Simulation summary

DFT-HSE06 run on Cu8GaGe2 in Immm, no. 71 finished: energy of formation = 0.0 eV/atom
DFT-PBEsol run on AgHSe in Cc (remark: without LO-TO splitting) finished: top optical phonon = 2158 cm-1
rVV10 run on WTiTe4 in Cm, no. 8 finished: density of states within about 0.2 eV of the Fermi level = 0.699 states/eV per atom
HSE06+D3 run on C7H3F2N in P21/m, at 1.5 GPa finished: mean electron mass = 2.15 m_e
DFT-PBEsol run on Ni2GeSe4 in Fd-3m, no. 227 finished: theoretical band gap = 0.0 eV
DFT-HSE06 run on Ta2O5 in C2/m, no. 12 finished: volume = 18 Å³/atom; vs lab value: Ta2O5 (Pmmm): volume 12.73 Å³/atom (diffraction)
DFT-r2SCAN run on RaMnWO6 in P312, no. 149, pressurized to 6 GPa finished: volume = 14 Å³/atom
DFT-HSE06 run on Cu2B2SSe3 in Pc, no. 7 finished: volume = 16 Å³/atom
DFT-HSE06 run on MnAgIn2Te4 in I-42m, no. 121, -1.5% equibiaxial strain in (001) finished: net moment = 0.5 μB/atom
PBEsol+SOC run on YbFeIn2 in Cmcm, no. 63 (remark: 4f moments left out) finished: density of states within about 0.2 eV of the Fermi level = 0.880 states/eV per atom, largest spin moment on one atom = 2.355 μB, largest orbital moment on one atom, in size = 0.111 μB
SevenNet-l3i5 (machine-learned potential) run on La2Y3LuO9 in P3m1, no. 156, +1.6% equibiaxial strain in (10-10) finished: volume = 15 Å³/atom
r²SCAN+D3(BJ) run on C6H8N2O2Te in P21/c, no. 14 finished: hole mass (harmonic mean over directions) = 5.190 m_e
TM run on LaSnSbO6 in P-31c, no. 163 finished: energy relative to the P312 order = -0.484 meV/atom
DFT-HSE06 run on ScTa2Al4 in I4/mmm, no. 139 finished: volume = 18 Å³/atom
AM05 run on Rb2SCl4 in I4/mmm, no. 139 finished: shear modulus (Hill average) = 5.82 GPa, Young's modulus (Hill average) = 14.62 GPa, elastic constant C11 = 17.31 GPa, elastic constant C12 = 5.22 GPa, elastic constant C13 = 6.13 GPa
DFT (LDA) run on NbW3SSe7 in P3m1, no. 156 finished: theoretical band gap = 0.0 eV
PET-MAD-S 1.6 (machine-learned potential) run on Sr4Sn3Si in Pmm2, no. 25 finished: shear modulus (Hill average) = 23.97 GPa, Young's modulus (Hill average) = 58.67 GPa, Poisson's ratio (Hill average) = 0.224, longitudinal speed of sound in a polycrystal = 3.821 km/s, transverse speed of sound in a polycrystal = 2.280 km/s, elastic Debye temperature = 234.1 K
PET-MAD-S 1.6+D3(BJ) (machine-learned potential) run on Be2HgZn2Te5 in I-4m2, no. 119 finished: volume = 27 Å³/atom
MACE-MPA-0 (machine-learned potential) run on SrRu2O6 in P63/mcm, no. 193 finished: shear modulus (Hill average) = 27.06 GPa, Young's modulus (Hill average) = 72.87 GPa, elastic constant C11 = 153.0 GPa, elastic constant C12 = 97.03 GPa, elastic constant C13 = 38.47 GPa, elastic constant C33 = 99.30 GPa
DFT (LDA) run on Pd2CuGe in Pmmn, no. 59, same cell size and shape as Pd2CuSn finished: density of states within about 0.4 eV of the Fermi level = 0.488 states/eV per atom
DFT-PBEsol run on La2AsBi in P4/mmm finished: bulk modulus = 61 GPa
DFT-PBEsol run on KSnAs in P63mc, no. 186, +2% (10-10) biaxial strain, out-of-plane dimension fixed finished: hole mass (harmonic mean over directions) = 0.329 m_e, energy relative to the unstrained cell = 4.624 meV/atom, mean in-plane stress, positive in tension = 1.167 GPa
DFT-HSE06 run on zincblende ZnTe finished: theoretical band gap = 2.2 eV; vs lab value: band gap 2.26 eV (cubic, 300 K)
DFT-r2SCAN run on Ta3Ru in P4/mmm, no. 123, +0.75% equibiaxial strain in (001) finished: lattice constant a = 3.228 Å, lattice constant c = 6.523 Å, density = 15.73 g/cm³, mean distance to the nearest neighbour = 2.792 Å, shortest distance from Ta to its first shell of neighbours = 2.779 Å, longest distance from Ta to its first shell of neighbours = 3.354 Å